Computed values

When Ga2MgTe4 (space group No. 82) is calculated with r2SCAN+rVV10, the LTC in the direction of easiest heat flow at room temperature from the phonon Boltzmann equation at the r2SCAN level is 5.02 W/(m K). When HfSnTe4 (space group No. 36) is calculated with r2SCAN+rVV10, the LTC in the direction of easiest heat flow at room temperature from the phonon Boltzmann equation at the r2SCAN level is 4.58 W/(m K). We ran r2SCAN+rVV10 on ordered Cd0.8Zn0.2Se (space group No. 82) (temperature: 300, grain: 50) and found that its LTC in the direction of easiest heat flow at room temperature from the phonon Boltzmann equation at the r2SCAN level is 4.89 W/(m K), its isotope-pure κph at room temperature, averaged over directions (BTE, r2SCAN) is 4.67 W/(m K), its four-phonon (4ph) share of scattering among the phonons responsible for heat transport at room temperature from the Peierls–Boltzmann equation in r2SCAN is 25.1 %, its phonon mean free path at which the normalized cumulative κL reaches 0.5 (BTE with r2SCAN, T = 300 K) is 149.2 nm, its a-axis lattice thermal conductivity at room temperature (r2SCAN, phonon BTE) is 4.89 W/(m K) and its lattice thermal cond. κ_latt ∥ b (T = 300 K, r2SCAN, Boltzmann eq.) is 4.89 W/(m K). We ran r²SCAN on KO6Se2Y (space group No. 62) and found that its LTC in the direction of easiest heat flow at room temperature from the phonon Boltzmann equation at the r2SCAN level is 1.65 W/(m K). When AgMgInTe3 (space group Cm) is calculated with r2SCAN+rVV10, the LTC in the direction of easiest heat flow at room temperature from the phonon Boltzmann equation at the r2SCAN level is 2.05 W/(m K). When Ga2O6Sr3 (space group No. 139) is calculated with r²SCAN, the LTC in the direction of easiest heat flow at room temperature from the phonon Boltzmann equation at the r2SCAN level is 6.23 W/(m K). We ran r²SCAN on ordered Ga0.5Al0.5N (space group No. 33) (temperature: 300) and found that its LTC in the direction of easiest heat flow at room temperature from the phonon Boltzmann equation at the r2SCAN level is 110.67 W/(m K), its isotope-pure κph at room temperature, averaged over directions (BTE, r2SCAN) is 114.69 W/(m K), its four-phonon (4ph) share of scattering among the phonons responsible for heat transport at room temperature from the Peierls–Boltzmann equation in r2SCAN is 2.0 %, its phonon mean free path at which the normalized cumulative κL reaches 0.5 (BTE with r2SCAN, T = 300 K) is 846.3 nm, its a-axis lattice thermal conductivity at room temperature (r2SCAN, phonon BTE) is 109.41 W/(m K) and its lattice thermal cond. κ_latt ∥ b (T = 300 K, r2SCAN, Boltzmann eq.) is 110.48 W/(m K). When Cu2GeMgS3Se (space group No. 8) is calculated with r²SCAN, the LTC in the direction of easiest heat flow at room temperature from the phonon Boltzmann equation at the r2SCAN level is 5.75 W/(m K). We ran r²SCAN on O3PdSr2 (space group No. 15) (temperature: 300, grain: 20) and found that its LTC in the direction of easiest heat flow at room temperature from the phonon Boltzmann equation at the r2SCAN level is 2.31 W/(m K), its isotope-pure κph at room temperature, averaged over directions (BTE, r2SCAN) is 2.10 W/(m K), its four-phonon (4ph) share of scattering among the phonons responsible for heat transport at room temperature from the Peierls–Boltzmann equation in r2SCAN is 26.2 %, its phonon mean free path at which the normalized cumulative κL reaches 0.5 (BTE with r2SCAN, T = 300 K) is 3.9 nm, its a-axis lattice thermal conductivity at room temperature (r2SCAN, phonon BTE) is 2.11 W/(m K) and its lattice thermal cond. κ_latt ∥ b (T = 300 K, r2SCAN, Boltzmann eq.) is 1.83 W/(m K). When orthorhombic perovskite GaO3Y is calculated with r²SCAN, the LTC in the direction of easiest heat flow at room temperature from the phonon Boltzmann equation at the r2SCAN level is 7.44 W/(m K). When Au2F8Si (space group No. 2) is calculated with r2SCAN+rVV10, the LTC in the direction of easiest heat flow at room temperature from the phonon Boltzmann equation at the r2SCAN level is 3.89 W/(m K). When ordered GeTe0.75Se0.25 (space group No. 160) is calculated with r2SCAN+rVV10, the LTC in the direction of easiest heat flow at room temperature from the phonon Boltzmann equation at the r2SCAN level is 2.52 W/(m K). When Be2CdMgSe4 (space group No. 121) is calculated with r2SCAN+rVV10, the LTC in the direction of easiest heat flow at room temperature from the phonon Boltzmann equation at the r2SCAN level is 10.09 W/(m K). When half-Heusler TaCoSn (space group F-43m) (temperature: 300) is calculated with r²SCAN, the LTC in the direction of easiest heat flow at room temperature from the phonon Boltzmann equation at the r2SCAN level is 23.20 W/(m K), the isotope-pure κph at room temperature, averaged over directions (BTE, r2SCAN) is 23.72 W/(m K), the four-phonon (4ph) share of scattering among the phonons responsible for heat transport at room temperature from the Peierls–Boltzmann equation in r2SCAN is 3.0 %, the phonon mean free path at which the normalized cumulative κL reaches 0.5 (BTE with r2SCAN, T = 300 K) is 55.8 nm, the a-axis lattice thermal conductivity at room temperature (r2SCAN, phonon BTE) is 23.20 W/(m K) and the lattice thermal cond. κ_latt ∥ b (T = 300 K, r2SCAN, Boltzmann eq.) is 23.20 W/(m K). When it is measured, the thermal conductivity is 5.7 W/(m K) (300 K, less the electrons' part). We ran r2SCAN+rVV10 on PbS2Sn (space group No. 26) and found that its LTC in the direction of easiest heat flow at room temperature from the phonon Boltzmann equation at the r2SCAN level is 2.28 W/(m K). We ran r²SCAN on O12Sc6W (space group No. 148) and found that its LTC in the direction of easiest heat flow at room temperature from the phonon Boltzmann equation at the r2SCAN level is 7.10 W/(m K). We ran r²SCAN on HfO4Sn (space group No. 13) (temperature: 300) and found that its LTC in the direction of easiest heat flow at room temperature from the phonon Boltzmann equation at the r2SCAN level is 18.15 W/(m K), its isotope-pure κph at room temperature, averaged over directions (BTE, r2SCAN) is 16.02 W/(m K), its four-phonon (4ph) share of scattering among the phonons responsible for heat transport at room temperature from the Peierls–Boltzmann equation in r2SCAN is 2.6 %, its phonon mean free path at which the normalized cumulative κL reaches 0.5 (BTE with r2SCAN, T = 300 K) is 74.2 nm, its a-axis lattice thermal conductivity at room temperature (r2SCAN, phonon BTE) is 16.77 W/(m K) and its lattice thermal cond. κ_latt ∥ b (T = 300 K, r2SCAN, Boltzmann eq.) is 12.81 W/(m K). When As6Ca5Ga2 (space group No. 55) (temperature: 300, grain: 30) is calculated with r2SCAN+rVV10, the LTC in the direction of easiest heat flow at room temperature from the phonon Boltzmann equation at the r2SCAN level is 4.11 W/(m K), the isotope-pure κph at room temperature, averaged over directions (BTE, r2SCAN) is 2.88 W/(m K), the four-phonon (4ph) share of scattering among the phonons responsible for heat transport at room temperature from the Peierls–Boltzmann equation in r2SCAN is 5.4 %, the phonon mean free path at which the normalized cumulative κL reaches 0.5 (BTE with r2SCAN, T = 300 K) is 25.2 nm, the a-axis lattice thermal conductivity at room temperature (r2SCAN, phonon BTE) is 2.28 W/(m K) and the lattice thermal cond. κ_latt ∥ b (T = 300 K, r2SCAN, Boltzmann eq.) is 2.19 W/(m K). When Al2O4Zn spinel is calculated with r²SCAN, the LTC in the direction of easiest heat flow at room temperature from the phonon Boltzmann equation at the r2SCAN level is 29.18 W/(m K) and the increase in κL from natural abundance to isotopically pure at room temperature in r2SCAN is 3.08 %. We ran r2SCAN+rVV10 on BiInSe3 (space group No. 11) and found that its LTC in the direction of easiest heat flow at room temperature from the phonon Boltzmann equation at the r2SCAN level is 1.40 W/(m K). We ran r²SCAN on BKMgO3 (space group No. 198) and found that its LTC in the direction of easiest heat flow at room temperature from the phonon Boltzmann equation at the r2SCAN level is 2.43 W/(m K). When chalcopyrite-type P2SiZn is calculated with r²SCAN, the LTC in the direction of easiest heat flow at room temperature from the phonon Boltzmann equation at the r2SCAN level is 27.84 W/(m K). When O4SiZn2-III is calculated with r²SCAN, the LTC in the direction of easiest heat flow at room temperature from the phonon Boltzmann equation at the r2SCAN level is 12.90 W/(m K). We ran r²SCAN on In4Se3 (space group No. 58) and found that its LTC in the direction of easiest heat flow at room temperature from the phonon Boltzmann equation at the r2SCAN level is 1.09 W/(m K).